Calculated properties

SnGeSi4 (P3m1) | DFT-PBEsol (remark: doubtful: the gap is so narrow that the bands may be crossed or inverted) | calculated Eg (direct) 0.138 eV
SrZnF4 (strontium zinc fluoride) (Cmcm) | DFT-PBEsol | V/N 14.2 Å³/atom [experiment: SrZnF4 (I41/a): volume 14.42 Å³/atom (diffraction)]
H3CdSBr3 (P1) | HSE06+D3(BJ) | calculated band gap 3.61 eV
double perovskite NaLa2TaO6, biaxially strained by -1.5% in the (001) plane | DFT-HSE06 | unit-cell parameter a 5.597 Å | unit cell dimension b 5.882 Å | c 10.01 Å | mass per unit volume 6.984 g/cm^3 | average distance from each atom to its closest neighbor 2.085 Å | distance from oxygen to the closest atom in its first coordination shell 1.970 Å